Calculations on a neutral C vacancy (site 4 of 6) in HfTi3Si2C6 (P3m1) (48-atom cell) with r2SCAN (remark: doubtful) yield a theoretical widest gap near the Fermi level of 0.559 eV.
With DSH, we obtain for ordered InP0.5As0.5 (P3m1, #156) a theoretical widest gap near the Fermi level of 0.873 eV and a theoretical gap between filled and empty levels of 0.873 eV.
With r²SCAN+rVV10, we obtain for Sb substituting for Bi in BiVO4 (C2) (1 in 4) a theoretical widest gap near the Fermi level of 2.919 eV and a theoretical gap between filled and empty levels of 2.919 eV.
With HISS, we obtain for a neutral Te-on-Cr antisite in CsCrTe2 (R3m) (28-atom cell) a theoretical widest gap near the Fermi level of 0.896 eV, a theoretical gap between filled and empty levels of 0.000 eV, a net spin moment of the cell of 19 μB and a largest spin moment on one atom of 3.665 μB.
In the lab, undoped ZrO2 (P21/c) shows a band gap of 5.5 eV. With r²SCAN+D3(BJ), we obtain for substitutional magnesium on the zirconium site (MgZr) in monoclinic zirconium oxide (substituted fraction x = 1/8) a theoretical widest gap near the Fermi level of 3.346 eV and a theoretical gap between filled and empty levels of 0.763 eV.
With DSH+SOC, we obtain for Sn substituting for Si in K2SiAs2 (Ibam) (1 in 10) a theoretical widest gap near the Fermi level of 2.171 eV and a theoretical gap between filled and empty levels of 2.171 eV.
In the lab, Y3Al5O12 (Ia-3d) shows an optical gap of 6.2 eV (garnet, approximate, ultraviolet absorption). Calculations on YAG (Y3Al5O12) (Ia-3d) with HSE06 yield a theoretical widest gap near the Fermi level of 6.288 eV and a theoretical gap between filled and empty levels of 6.288 eV.
Calculations on a neutral Ga interstitial in In7GaSe6S2 (P1) (32-atom cell) with HSE06+D3(BJ) yield a theoretical widest gap near the Fermi level of 1.355 eV and a theoretical gap between filled and empty levels of 0.000 eV.
As measured, undoped AgAlS2 (chalcopyrite, I-42d) has a band gap of 3.13 eV. Calculations on a bismuth substitutional on aluminum in silver aluminum sulfide AgAlS₂ (P3m1) (1 of 9 replaced) with HSE06 yield a theoretical widest gap near the Fermi level of 2.218 eV and a theoretical gap between filled and empty levels of 2.218 eV.
With PBEsol, we obtain for TaVO5 (P4/n, #85) a theoretical widest gap near the Fermi level of 1.833 eV and a theoretical gap between filled and empty levels of 1.833 eV.
With HISS, we obtain for Sr2ZrO4 (Pbam, #55) a theoretical widest gap near the Fermi level of 5.961 eV and a theoretical gap between filled and empty levels of 5.961 eV.
With HSE06, we obtain for a neutral antimony-on-indium antisite defect (SbIn) in ordered In0.25Ga0.75P0.75Sb0.25 (Pmm2, #25) (calculated in a cell of 32 atoms) a theoretical widest gap near the Fermi level of 0.678 eV and a theoretical gap between filled and empty levels of 0.678 eV.